Formula & Space group & Case & Functional & Remark & Result & observed \\
\hline
triclinic SnAgCuBaS3Se & P1, No. 1 & - & PBEsol & - & m_e* 0.31 m₀ & - \\
Ba2TiSnO6 & Fm-3m & at 3 GPa & PBEsol & without LO-TO splitting & highest phonon wavenumber at q = 0 (without LO–TO splitting) 772 cm^-1 & - \\
trigonal Ac2PH2Br & P-3m1, No. 164 & - & PBEsol & - & static ε_r 15.8 & - \\
Ta3Nb5AlGaGe2 & P1 & - & PET-MAD-S 1.6 (machine-learned potential) & - & heat of formation -0.38 eV/atom & - \\
monoclinic BiSAt & P21/m, No. 11 & - & HLE16 & - & average ε_∞ 6.263; orientationally averaged refractive index in the long-wavelength limit 2.503 & - \\
orthorhombic AgRb2CsF4 & Imm2, No. 44 & - & HSE06 & - & cell volume per atom 22.8 Å³ per atom & - \\
monoclinic AgFrF5 & C2/m, No. 12 & - & r²SCAN & - & cell volume per atom 18.6 Å³ per atom & - \\
CdI2-type GeI2 & P-3m1 & - & mBJ & - & theoretical energy gap 2.44 eV & band gap 2.59 eV (optical measurement) \\
InGaBAlSb4 & Pm & - & rev-vdW-DF2 & - & DOS within ~0.2 eV of E_F 0.054 states/eV per atom & - \\
orthorhombic Al2Co & Cmcm, No. 63 & - & BEEF-vdW & - & DOS within ~0.2 eV of E_F 0.466 states/eV per atom & - \\
cubic AlAu2Ce & Fm-3m, No. 225 & - & PET-OMat-S (machine-learned potential) & doubtful: the cell is unstable against strain in DFT & stiffness matrix element C11 111.3 GPa; stiffness matrix element C12 75.31 GPa; stiffness matrix element C44 -17.61 GPa & - \\
rhombohedral Al2PSb & R3m, No. 160 & - & r²SCAN & - & cell volume per atom 24.8 Å³ per atom & - \\
triclinic Hg2SiSe2S2 & P1, No. 1 & - & MACE-MPA-0 (machine-learned potential) & - & cell volume per atom 26.2 Å³ per atom & - \\
2H-WTe2 & P63/mmc & -1% uniaxial strain along [0001] & r²SCAN+rVV10 & - & unit-cell parameter a 3.548 Å; unit cell dimension c 14.10 Å; mass per unit volume 9.488 g/cm^3; ⟨d_NN⟩ 2.726 Å; shortest Te–neighbor distance in the first coordination shell 2.726 Å; longest center-to-vertex distance in the Te coordination polyhedron 2.726 Å & unstrained WTe2 (orthorhombic, Pmn21): density 9.43 g/cm³ (298 K) \\
V3CuN & Pm-3m & - & r²SCAN & doubtful & lowest optical phonon frequency at Γ (imaginary shown as negative) 181.2 cm^-1 & - \\
trigonal Zn4Hg3CdS8 & P3m1, No. 156 & - & PBEsol & doubtful & Tr(κ_L)/3 at 300 K 1.534 W/m·K; κ_L (⊥ c, 300 K) 1.873 W/m·K; lattice thermal conductivity parallel to c (300 K) 0.855 W/m·K; κ_l,avg (300 K, no isotope scattering) 1.563 W/m·K & - \\
Ruddlesden–Popper Cd2Cs3Cl7 & - & - & r²SCAN+rVV10 & - & m_e* 0.45 m₀ & - \\
tetragonal Ga2NAs & P-4m2, No. 115 & strained +3% in shear between [110] and [001] & PBEsol & - & lowest optical phonon frequency at Γ (imaginary shown as negative) 59.21 cm^-1 & - \\
tetragonal TaKAs2 & I-42d, No. 122 & - & DD-r²SCANH & - & theoretical energy gap 1.07 eV & - \\
orthorhombic Pt2W & Immm, No. 71 & - & HISS & - & theoretical energy gap 0.00 eV & - \\
ScSbTi4O11 & Cm & - & PBEsol & - & lowest optical phonon frequency at Γ (imaginary shown as negative) -103.5 cm^-1; average ε_∞ 6.364; orientationally averaged refractive index in the long-wavelength limit 2.523 & - \\
SrPt3In2 & P6/mmm & - & PBEsol & - & DOS within ~0.2 eV of E_F 0.289 states/eV per atom; Hill shear modulus 59.54 GPa; Young's modulus E in the Hill approximation 153.8 GPa; stiffness matrix element C11 186.0 GPa; stiffness matrix element C12 62.30 GPa; stiffness matrix element C13 93.25 GPa & - \\
tetragonal Hf3Te2 & I4/mmm, No. 139 & (001) in-plane biaxial strain of +1.5%, no out-of-plane cell relaxation & r²SCAN+D3(BJ) & without LO-TO splitting & highest phonon wavenumber at q = 0 (without LO–TO splitting) 177 cm^-1 & - \\
orthorhombic Al4Rh3Cu & Pmmm, No. 47 & - & TM & - & cell volume per atom 13.1 Å³ per atom & - \\
Sr2Li2HfSe5 & C2/m & - & r²SCAN+D3(BJ) & - & cell volume per atom 23.9 Å³ per atom & - \\
ZrSi2 & Cmcm & at 12 GPa & r²SCAN & without LO-TO splitting & highest phonon wavenumber at q = 0 (without LO–TO splitting) 496 cm^-1 & - \\
tetragonal RbCs3S2 & P-4m2, No. 115 & at a pressure of 1.5 GPa & PBEsol & - & static ε_r 6.5 & - \\
rhombohedral Al3NiW2 & R-3m, No. 166 & under uniaxial strain of -1.5% in the [0001] direction & CHGNet 0.3.0 (machine-learned potential) & - & lowest optical phonon frequency at Γ (imaginary shown as negative) -84.05 cm^-1 & - \\
orthorhombic Zn3CdSe3Te & Pmm2, No. 25 & under uniaxial strain of -1.2% in the [010] direction & LDA & - & theoretical energy gap 0.67 eV & - \\
monoclinic Ni3Ru2 & C2/m, No. 12 & - & HSEsol & - & DOS within ~0.4 eV of E_F 0.601 states/eV per atom; spin polarization around the Fermi energy -20.64 %; highest spin magnetic moment among all atomic sites 0.942 Bohr magnetons & - \\
CdHg2Zn2Se5 & R3m & - & PET-OMAD-S (machine-learned potential) & - & bulk modulus 54 GPa & - \\
orthorhombic CoCu2SiSe4 & Fmm2, No. 42 & - & HSE06 & doubtful & theoretical energy gap 1.57 eV & - \\